DFT results

| crystal | space group | system | method | calculated E<sub>gap</sub> [eV] | experiment |
|---|---|---|---|---|---|
| MoSTe | - | sheet, -2% biaxial strain in its plane | HSE06@PBE | 1.7 | - |
| AuCuSn8 | C222 | +1.5% shear strain between [100] and [001] | PBEsol | 0.0 | - |
| CdZn2S3 | P3m1 | -1.5% uniaxial strain along [11-20] | LDA | 1.2 | - |
| wurtzite AlN | P63mc | - | WC | 4.2 | band gap = 6.1 eV |
| CuAl<sub>5</sub> | P-3m1 | -1.5% uniaxial strain along [0001] | optB86b-vdW | 0.0 | - |
| LiAgTaNbO<sub>6</sub> | R3 | +2% uniaxial strain along [1-100] | HSE06@PBE | 4.0 | - |
| LiCaF3 | Pm-3m | - | HSE06@PBE | 8.9 | - |
| BaSi<sub>6</sub>N<sub>8</sub> | Imm2 | - | PBEsol | 3.2 | - |
| ordered ScSbSe<sub>0.5</sub>S<sub>0.5</sub>Te<sub>2</sub> | Imm2 | - | PBEsol | 0.0 | - |
| PtCu<sub>2</sub> | C2/m | on the lattice of PtNi2 | PBE | 0.0 | - |
| ordered Ba<sub>0.5</sub>Ca<sub>0.5</sub>Sb<sub>2</sub>O<sub>6</sub> | P-31m | - | HSE06@PBE | 4.7 | - |
| K<sub>2</sub>PbO<sub>3</sub> | Cmc2<sub>1</sub> | - | PBE | 1.3 | - |
| Ti<sub>2</sub>MnOs | Fm-3m | - | PBE | 0.0 | - |
| SbNbBi<sub>2</sub>Cl<sub>2</sub> | P3m1 | - | vdW-DF-C09 | 0.0 | - |
| ordered W<sub>0.6</sub>Mo<sub>0.4</sub>Si<sub>2</sub> | Fmmm | - | PBE | 0.0 | - |
| Ga<sub>2</sub>AlN<sub>3</sub> | Cm | - | HSE06@PBE | 3.7 | Ga2AlN3 (alloy, P63mc): band gap = 4.09 eV (film, photoluminescence peak) |
| NbW<sub>2</sub>TaSi<sub>5</sub> | Cm | - | rev-vdW-DF2 | 0.0 | - |
| ordered PtGe<sub>0.5</sub>Si<sub>0.5</sub> | Pmc2<sub>1</sub> | +2% biaxial strain in the (001) plane, other dimensions held | revTPSS | 0.0 | - |
| NbOTe | Pmn2<sub>1</sub> | at 10 GPa | PBEsol | 0.0 | - |
| Sr2ZrTiO6 | I4/m | -2.25% uniaxial strain along [110], other dimensions held | HSE06 | 4.2 | - |
| ZnTe | P3m1 | - | PBE | 1.1 | ZnTe (F-43m): band gap = 2.3 eV (bulk) |
| InCu7O4 | C2/m | -1% biaxial strain in the (001) plane | HSE06+D3(BJ) | 1.1 | - |
| NbW<sub>3</sub>S<sub>7</sub>Se | Pm | -2% uniaxial strain along [100] | PBEsol | 0.0 | - |
| ZnSnO<sub>3</sub> | Pnma | - | r2SCAN | 2.0 | ZnSnO3 (R-3): optical gap = 3.7 eV (at an unstated temperature, by optical absorption) |
| Hf2Mo2CN | Cmmm | - | rSCAN | 0.0 | - |
| NbWMo<sub>2</sub>Ge<sub>8</sub> | Pmmm | -1% uniaxial strain along [100] | LDA | 0.0 | - |
| Ga<sub>4</sub>N<sub>2</sub>PAs | I-42m | - | LDA | 0.0 | - |
| ordered SnS<sub>0.75</sub>Se<sub>0.25</sub>Te | P3m1 | +5.4% shear strain between [11-20] and [1-100] | PBE+D3(BJ) | 0.0 | - |
| ordered Mg<sub>0.5</sub>Cd<sub>0.25</sub>Zn<sub>0.25</sub>O | P3m1 | P3m1 order with 40% unlike pairs | HSE06@PBE | 2.3 | - |
| ordered In<sub>0.75</sub>Al<sub>0.25</sub>P | Amm2 | +2% uniaxial strain along [010], other dimensions held | HSE06@PBE | 1.4 | In0.75Al0.25P (alloy, P63mc): band gap = 2.05 eV (nanostructure, 300 K, cathodoluminescence) |
| ordered Ga<sub>0.75</sub>Al<sub>0.25</sub>N | P3m1 | +2% uniaxial strain along [0001] | HSE06@PBE | 3.2 | Ga0.75Al0.25N (alloy, amorphous): optical gap = 4.1 eV (film, from transmission cutoff near 300 nm, UV-visible transmission) |
| rhombohedral BaTiO<sub>3</sub> | - | - | GLLB-SC | 4.4 | BaTiO3 (P4mm): band gap = 3.1 eV (single crystal) |